Within PBE+D3(BJ), HfTaSe₄ (C2/m, #12) (in the unit cell of HfVSe₄) is found to have a computed bandgap energy of 0.00 eV.
TiSSe (C2/m, #12) was studied in PBE, where its computed bandgap energy equals 0.00 eV.
Within LDA, LaMn₃Si₂ (P6/mmm, #191) (collinear AFM, moments changing sign from one (0001) plane to the next) is found to have a computed bandgap energy of 0.00 eV.
ScInAlN₃ (P3m1, #156) ([11̄00] axis strained uniaxially by -1.5%) was studied in HSE06, where its computed bandgap energy equals 2.89 eV.
Within PBE, GeSi₂N₄ (Pm, #6) (biaxially strained by -1.6% in the (100) plane) is found to have a computed bandgap energy of 3.58 eV.
When unstrained W0.5Mo0.5S2 (alloy, P63/mmc) is measured, the band gap is 1.4 eV (photoluminescence at ambient conditions). ordered W₀.₅Mo₀.₅S₂ (P6̄m2, #187) ([0001] axis strained uniaxially by +1%) was studied in r²SCAN, where its computed bandgap energy equals 1.06 eV.
Cu₂NiSn (Amm2, #38) (+2% biaxial strain parallel to (001), zero out-of-plane strain) was studied in WC, where its computed bandgap energy equals 0.00 eV.
Cs₂SnBrClI₄ (I4mm, #107) was studied in PBE, where its computed bandgap energy equals 0.44 eV.
Within PBE, PbCd₂F₆ (I4/mmm, #139) (+3% biaxial strain parallel to (001), zero out-of-plane strain) is found to have a computed bandgap energy of 2.40 eV.
In the lab, CrNbO4 (alloy, P42/mnm) shows a band gap of 2.39 eV (UV-vis diffuse reflectance). Within PBE, CrNbO₄ (Imm2, #44) is found to have a computed bandgap energy of 0.51 eV.
Ge₂SiN₄ (Cc, #9) (biaxially strained by +1.5% in the (001) plane) was studied in PBEsol, where its computed bandgap energy equals 2.27 eV.
Mg₄TiSiO₈ (P3m1, #156) was studied in HSEsol, where its computed bandgap energy equals 6.22 eV.